Computed values

Formula & Symmetry & System & Functional & Remark & Highest Γ-point phonon frequency [1/cm] & measured \\
\hline
NbS2 & P-3m1 & - & GFN1-xTB (tight binding) & without LO-TO splitting & 352 & NbS2 (3-layer polytype, R3m): highest zone-centre phonon 450 cm⁻¹ (Raman spectroscopy) \\
Li2NaAs & Fm-3m & - & DFT (PBEsol) & without LO-TO splitting & 357 & - \\
rock-salt TiN & - & +0.75% uniaxial strain along [110] & GFN1-xTB (tight binding) & without LO-TO splitting & 294 & - \\
Tl3AsSe3 & #160 & - & DFT (r2SCAN) & without LO-TO splitting & 243 & - \\
Bi2Te2Se & R-3m & -3% biaxial strain in the (0001) plane & DFT (LDA) & without LO-TO splitting & 161 & unstrained Bi2Te2Se (R-3m): highest zone-centre phonon 157.7 cm⁻¹ (8 K, Raman scattering) \\
WMoSe4 & Pmmn & +1% uniaxial strain along [010] & r2SCAN+D3(BJ)-ATM & without LO-TO splitting & 343 & - \\
Cu4Co3Ni & P4/mmm & - & EAM (force field) & without LO-TO splitting & 302 & - \\
Cd2Cs5As3 & #139 & - & PET-OMat-S (machine-learned potential) & without LO-TO splitting & 127 & - \\
MnVN & #119 & - & MACE-MPA-0 (machine-learned potential) & without LO-TO splitting & 533 & - \\
Ga3PAs2 & #156 & - & DFT (PBE) & without LO-TO splitting & 342 & - \\
NaLaZr2O6 & Pmm2 & - & DFT (PBE) & without LO-TO splitting & 736 & - \\
GaInSeTe & #8 & - & MACE-MPA-0 (machine-learned potential) & without LO-TO splitting & 134 & - \\